Computed values

With GGA-PBEsol, we obtain for ZrAl2Ga (space group P4/mmm) a softest optical mode frequency at q = 0 (negative if unstable) of 131.1 1/cm, a phonon resistivity ρph perpendicular to c at T = 300 K of 12.20 μΩ-cm, a ρc (phonon-limited, 300 K) of 10.97 μΩ-cm, a dimensionless electron–phonon coupling λel-ph of 0.480 and an average distance an electron travels between collisions at 300 K of 8.128 nm. With HSE06 hybrid DFT, we obtain for Na5HBr3F (space group Cm) a calculated minimum direct band gap of 5.443 eV. With GGA-PBEsol, we obtain for Y4Au3Li (space group P4/mmm) (-2.4% biaxial strain in the (001) plane) a DOS within ~0.2 eV of EF of 0.708 states/eV per atom, an E_strain of 9.925 meV atom⁻¹ and a half-trace of the in-plane stress tensor (compression negative) of -2.805 GPa. With GGA-PBEsol, we obtain for Fe2Ga (space group I4/mcm) a softest optical mode frequency at q = 0 (negative if unstable) of 50.28 1/cm. In experiments on unstrained TiO2 (phase not stated), the band gap is 3.0 eV (bulk). With GGA-PBEsol, we obtain for titania (TiO2) (space group I-4) (on the lattice of GeO2) a calculated energy band gap of 3.97 eV. With GGA-PBEsol, we obtain for SrMg2N2 (space group P-3m1) (-1% biaxial strain in the (0001) plane) a cell volume per atom of 14.0 Å^3/atom. In the lab, AlN (P63mc) shows a refractive index of 2.11 (at 1550 nm, 300 K). Calculations on aluminum nitride (AlN) with HSE06+BSE yield a 589 nm refractive index with excitonic contributions included of 2.209. With PET-MAD-S 1.6 (machine-learned potential), we obtain for ordered InAs0.4P0.6 (space group R3m) an elastic constant C44 of 23.92 GPa, a νH of 0.305, a Vickers hardness (empirical model) of 4.126 GPa, a longitudinal wave speed cL in a polycrystal of 4.388 km s⁻¹, a polycrystalline transverse sound velocity of 2.322 km s⁻¹ and a θD from the mean sound velocity of 258.3 K. With r2SCAN meta-GGA, we obtain for ordered Rb1.25K0.75S (space group Pm) a formation energy of -1.23 eV atom⁻¹. Calculations on Cs2SeN2 (space group R-3m) with DFT-LDA yield a θD from the mean sound velocity of 167.4 K. Calculations on PbHg3TeSe3 (space group Cm) (on the lattice of CdHg3TeSe3) with evGW0@r²SCAN yield a calculated minimum direct band gap of 1.612 eV. In the lab, GeO2 (rutile, P42/mnm) shows a band gap of 4.68 eV (10 K, optical absorption). With LC-ωPBE, we obtain for GeO2 (space group I41/amd) a calculated energy band gap of 10.12 eV. Calculations on ZrNb4VN6 (space group R3) with HSE06 hybrid DFT yield a cell volume per atom of 10.4 Å^3/atom. Calculations on β-titanium tribromide (space group P6_3/mcm) (at 3 GPa) with r²SCAN+D3(BJ) (remark: doubtful: the k-mesh, or the interpolation on it, may be too coarse) yield a DOS within ~0.2 eV of EF of 0.625 states/eV per atom, a spin polarisation near the Fermi level of 55.55 % and a largest local spin magnetic moment μ_spin of 0.141 Bohr magnetons. Calculations on Zr3Rh2PdAl3 (space group P-62m) with r2SCAN meta-GGA yield a calculated energy band gap of 0.00 eV. Calculations on InGa5P4As2 (space group P3m1) with MS0 yield an electron effective mass of 0.09 m0.